First-principles data

With HSE06, we obtain for a (100) slab of Ta2NbMo5 [I4/mmm] (6.7 Å thin film) a work function φ of 4.72 eV.

With r²SCAN+D3(BJ), we obtain for a 2D sheet of La2SeF2Cl2 [R-3m] (2-layer stack) a cleavage energy of 0.23 J/m^2.

With TASK, we obtain for the point defect Si_Te in Sb2Se2Te [R3m] (1 of 7 replaced) a theoretical largest energy gap near the Fermi level of 0.311 eV and a theoretical HOMO-LUMO gap of 0.193 eV.

With r2SCAN, we obtain for Ag substituting for Cu in H6Cu3ZnO6Cl2 [P-3m1] (1 in 6) a lattice parameter a of 6.339 Å, a unit-cell edge length c of 5.781 Å, a mean dopant-site bond length (CN = 4) of 2.154 Å and a relative variation of the volume per atom of 2.350 %.

Calculations on the neutral point defect Zn_La (12-fold site) in La3ScZn4 [P4/mmm] (32-atom cell, μ_i = μ_i(pure element)) with r²SCAN+D3(BJ)-ATM (remark: doubtful) yield a ΔE_f of 0.26 eV.

Calculations on Ti4IrCo [P4/mmm] with PBEsol yield a second-order elastic constant C33 of 250.2 GPa, a second-order elastic constant C44 of 92.79 GPa, a max. atomic spin moment m_s of 0.153 μ_B, a Poisson's ratio ν_H in the Hill approximation of 0.291, a speed of sound (longitudinal, polycrystalline) of 5.850 km/s and an isotropic aggregate V_S of 3.175 km/s.

Calculations on a thin film exposing the (001) face of Mn2Zn5 (~10 Å thick ({11-23} of the parent hexagonal lattice), outermost Mn replaced by Fe) with HSE06 yield a D(E) averaged from about 0.2 eV below to about 0.2 eV above E_F of 0.295 states/eV per atom, a spin polarization ratio near the Fermi energy of -13.64 % and a max. atomic spin moment m_s of 4.039 μ_B.

With PBEsol, we obtain for the (010) surface of MnPt3Cu [Cmcm] (9.2 Å film) (remark: not the ground state) a magnetic moment per atom of 0.75 Bohr magnetons per atom.

Calculations on the point defect Be_Al in MoSi2-type Cr2Al (with 20% beryllium) with r2SCAN yield a lattice parameter a of 2.922 Å, a unit-cell edge length c of 8.469 Å, a mean dopant-site bond length (CN = 14) of 2.675 Å and a relative variation of the volume per atom of -2.454 %.

Calculations on GaAlSe3 [Cmc21] with HSE06+D3 yield a volume per atom of 23.1 Å³/atom.

With r²SCAN+SOC, we obtain for the point defect Ga_Zn in Sr4Zn [I4/mmm] (1 of 5 replaced) a substitution energy of -0.57 eV.

With Stillinger-Weber (force field), we obtain for Cd4HgTe5 [I-4m2] a VRH shear modulus G of 18.74 GPa, a Hill-averaged Young's modulus of 49.02 GPa, a second-order elastic constant C11 of 69.75 GPa, a second-order elastic constant C12 of 25.09 GPa, a second-order elastic constant C13 of 32.87 GPa and a second-order elastic constant C33 of 61.88 GPa.

With PBEsol+DMFT, we obtain for the point defect W_Ga in FeCo2Ga [Fm-3m] (1 of 8 replaced) a largest persistent d-electron local moment in the paramagnet of 2.612 μ_B and a largest unscreened (instantaneous) d-shell local moment of 2.800 μ_B.

With AM05, we obtain for Ca2Zn3Ga4Sn [P-4m2] a D(E) averaged from about 0.4 eV below to about 0.4 eV above E_F of 0.265 states/eV per atom.

With PBEsol, we obtain for a neutral Y vacancy in YVN2 [P63/mmc] (32-atom cell, from the pure elements) a ΔE_f of 4.26 eV.

With PBEsol, we obtain for Rh substituting for Al in Ca4Al6O13 [I-43m] (1 in 12) a theoretical largest energy gap near the Fermi level of 1.677 eV and a theoretical HOMO-LUMO gap of 0.294 eV.

With PBEsol, we obtain for Fe substituting for Mn in MnAlF5 [Cmcm] (1 in 6) a substitution energy of 1.34 eV.

With r²SCAN+rVV10, we obtain for a (010) slab of Cu2ZnSiSSe3 [Cm] (11.5 Å thin film) a valence band maximum below the vacuum level of 5.52 eV.

Calculations on the point defect Pd_Cd in wurtz-stannite Ag2CdSiS4 (1 of 4 replaced) with HSE06 yield a lattice parameter a of 7.763 Å, a b lattice parameter of 6.910 Å, a unit-cell edge length c of 6.632 Å, a mean dopant-site bond length (CN = 4) of 2.507 Å and a relative variation of the volume per atom of -1.258 %.

With r²SCAN+rVV10, we obtain for the neutral point defect Va_Se (next to 1 Sn, 1 Ti and 1 Zr) in ZrTi2SnSe8 [C2/m] (36-atom cell, μ_i = μ_i(pure element)) a ΔE_f of 1.29 eV.

Calculations on a (101) slab of ScZrTe [P4/nmm] (10.9 Å thin film) with HISS (remark: doubtful: it includes the strain energy of another functional's geometry) yield a specific surface energy of 1.51 J/m^2.

With HSE06, we obtain for Y5Ru2O12 [C2/m] (remark: doubtful: differences from other cells or methods may come from unequal k-meshes, smearings or other settings) a max. atomic spin moment m_s of 1.399 μ_B.

With LDA, we obtain for a substitutional potassium impurity at the rubidium site in RbCu₂VS₄ [Ama2, orthorhombic] (1 out of 4) a theoretical largest energy gap near the Fermi level of 1.079 eV and a theoretical HOMO-LUMO gap of 1.079 eV. Measurements on undoped RbCu2VS4 (Ama2) find a band gap of 1.45 eV (optical measurement).

Calculations on a (010) slab of CsKZnSn [Ama2] (12.3 Å thin film) with r2SCAN (remark: doubtful: the gap is so narrow that the bands may be crossed or inverted) yield a theoretical E_g of 0.04 eV.

Calculations on the (100) surface of Ti4MoC4 [I4/m] (10.1 Å film) with r²SCAN+SOC (remark: doubtful: it includes the strain energy of another functional's geometry) yield a specific surface energy of 2.64 J/m^2.

With PBEsol, we obtain for the neutral point defect Pt_Al in PtAlO4 [I41md] (24-site supercell) (remark: doubtful: the average over energy may be far from the value at the Fermi level itself, and can even change the other way) a D(E) averaged from about 0.4 eV below to about 0.4 eV above E_F of 0.410 states/eV per atom.

Calculations on a (100) slab of La3Ni7Cu2 [C2/m] (12.3 Å thin film) with r2SCAN yield a D(E) averaged from about 0.2 eV below to about 0.2 eV above E_F of 0.638 states/eV per atom.

Calculations on a (001) slab of scheelite-type barium tungstate [I41/a] (9.4 Å thin film) with LDA yield a valence band maximum below the vacuum level of 7.24 eV.

Calculations on a (100) slab of ordered CdS0.5Te0.5 [Pmn21] (10.9 Å thin film) with r²SCAN+D3(BJ) yield a theoretical minimum direct band gap of 1.873 eV.

With PBEsol, we obtain for a (100) slab of InGa3Al2P6 [C2] (5.9 Å thin film) an EA of 5.06 eV.

With HLE16, we obtain for a (110) slab of K3BAs2 [C2/c] (6.3 Å thin film) a valence band maximum below the vacuum level of 3.49 eV.

Calculations on Zr substituting for Ti in TiCuSn4 [P4/mcc] (1 in 4) with SOGGA yield a D(E) averaged from about 0.4 eV below to about 0.4 eV above E_F of 0.632 states/eV per atom.